Simulation summary

Crystal & Symmetry & Case & observed & Method & Remark & Magnetization M [Bohr magnetons per atom] \\
\hline
V2AlGaO6 & R3 & - & - & r2SCAN meta-GGA & - & 0.40 \\
Ba3V2O8 & R-3m & - & - & r2SCAN meta-GGA & - & 0.00 \\
Mn2Ni4ZnGe & C2/m & +2.4% uniaxial strain along [001] & - & DFT-LDA & - & 1.03 \\
NdCoAl4 & Pmma & - & - & GGA-PBEsol & - & 0.55 \\
W5Co & Cmmm & - & - & GGA-PBE & - & 0.28 \\
FePtNi2 & Pmma & - & - & revPBE & - & 1.22 \\
rhombohedral BiFeO3 & R3c & +3% uniaxial strain along [0001] & BiFeO3 (perovskite): saturation moment per atom 0.01 μB (in a saturating field, 5 K, weak ferromagnetism of canted antiferromagnet, epitaxial film, SQUID magnetometry) & rSCAN & not the ground state & 1.00 \\
CoRu2Cu & P-6m2 & - & - & GGA-PBE & - & 0.31 \\
VSnS4 & P2/m & - & - & DFT-LDA & - & 0.11 \\
GaVS2Se2 & P-4m2 & - & - & vdW-DF-cx & - & 0.16 \\
SrCoPO2 & P4/mmm & - & - & GGA-PBEsol & - & 0.22 \\
Ti2Ta2Co5Ni & P4mm & under uniaxial strain of -2% in the [001] direction & - & GGA-PBEsol & - & 0.08 \\
BaMnWSnO6 & F-43m & - & - & GGA-PBEsol & - & 0.46 \\
TiVO4 & I-4m2 & starting from the F222 structure & - & SCAN & - & 0.17 \\
MnSn2 & I4/mcm & -2.25% biaxial strain in the (100) plane & - & LDA (VWN) & - & 0.60 \\
Mn3GaN & Pm-3m & - & - & DFT-LDA & - & 0.57 \\
GdCo2Ni2B & Cmm2 & - & - & PBE+U & - & 0.94 \\
γ′-Fe4C & Pm-3m & under uniaxial strain of +3% in the [111] direction & - & RPBE & - & 1.65 \\
TiTe & F-43m & - & - & GGA-PBEsol & - & 1.00 \\
IrCo2Ni & Pmm2 & - & - & vdW-DF-C09 & - & 1.03 \\
CaCu5-type LaCo5 & - & - & saturation moment per atom 1.21 μB & GGA-PBE & - & 1.14 \\
Fe2B & I4/mcm & - & saturation moment per atom 1.27 μB (0 K, absolute saturation) & GGA-PBEsol & - & 1.09 \\
CeScSi-type GdTiGe & - & - & saturation moment per atom 2.333 μB (polycrystal, 10 K, saturation magnetisation) & r2SCAN meta-GGA & - & 3.00 \\
Mn2AsBr & P3m1 & at a pressure of 1 GPa & - & DFT-LDA & - & 0.00 \\
Cs2IrCl3I3 & R3m & - & - & r2SCAN meta-GGA & - & 0.11 \\
calcite-type FeBO3 & R-3c & - & - & AM05 & not the ground state & 0.93 \\
CuZnTi2O6 & R3 & - & - & GGA-PBE & doubtful & 0.10 \\
MnCo4Ni3 & P-4m2 & - & - & r2SCAN meta-GGA & - & 1.57 \\
Sr2MoCrO6 & P4/mmm & - & - & DFT-LDA & not the ground state & 0.19 \\
TiCrO2Br2 & Pmm2 & lattice fixed to that of TiCrO2Cl2 & - & DFT-LDA & - & 0.66 \\
CdMnVO4 & Cmcm & - & - & r2SCAN meta-GGA & - & 0.57 \\
FeNbSe4 & P-6m2 & under uniaxial strain of +1.5% in the [11-20] direction & - & r2SCAN meta-GGA & - & 0.33 \\